Calculated properties

triclinic AuO12Y7 (P1, triclinic), close pair by r2SCAN (remark: doubtful: two programs disagree under PBEsol) => pair association energy (negative favors association) -1.592 eV
monoclinic GeMg2O8Sn2(100) surface (C2/m, monoclinic), 5.0 Å film by HSE06 => surface formation energy 0.58 J m-2
tetragonal Cu3La2NiSi4 (P-4m2, tetragonal) by PBEsol => unit cell dimension a 4.108 Å, lattice parameter c 9.711 Å
monoclinic In4SSe3 (Pm, monoclinic), neutral selenium vacancy defect (Vac_Se) (site 1 of 3), 32-atom cell by GW (G0W0 from r²SCAN) => theoretical max. energy gap near EF 1.412 eV, theoretical E_gap (HOMO-LUMO) 1.412 eV
wurtz-stannite CdGeLi2S4, neutral cadmium vacancy defect (Vac_Cd), 32-atom cell by PBEsol => theoretical max. energy gap near EF 1.873 eV, theoretical E_gap (HOMO-LUMO) 0.220 eV [measured: undoped CdGeLi2S4 (Pmn21): band gap 3.1 eV (powder, diffuse reflectance)]
AuPd6Zn2, (010) slab, about 11 Å thick ({001} on the underlying tetragonal axes), with Pt for the outermost Pd by PBEsol => density of states N(E) averaged over approximately EF ± 0.2 eV 0.771 states/eV per atom
tetragonal FeMn4Ti5 (P4/mmm, tetragonal) by PBEsol => elastic constant C13 90.32 GPa, elastic constant C33 321.3 GPa, elastic constant C44 51.20 GPa, largest atomic spin magnetic moment 0.283 μ_B, Poisson's ratio (Voigt–Reuss–Hill average) 0.312, vL (polycrystal) 6.248 km/s
nordenskiöldine (B2CaO6Sn) by WC => mean atomic volume 11.0 A^3/atom [measured: volume 10.96 Å³/atom (diffraction)]
anorpiment (As2S3), antimony replacing sulfur (Sb_S) (site 5 of 6), 1 in 24 by LDA (remark: doubtful: it includes the strain energy of another functional's geometry) => substitution energy E_sub 1.58 eV
monoclinic Cd2Pb4Se3Te3 (C2, monoclinic) by HSE06 => theoretical band gap 0.76 eV
orthorhombic C4NbZr3 (Cmmm, orthorhombic), boron replacing carbon (B_C) (next to 2 Nb and 4 Zr), 12.5% B by LDA => density of states N(E) averaged over approximately EF ± 0.4 eV 0.215 states/eV per atom
trigonal Ba3Bi2Na3P (P31m, trigonal), neutral barium vacancy defect (Vac_Ba), 27-atom cell, from the pure elements by HSE06 (remark: doubtful: it includes the strain energy of another functional's geometry) => defect formation enthalpy ΔHf 4.05 eV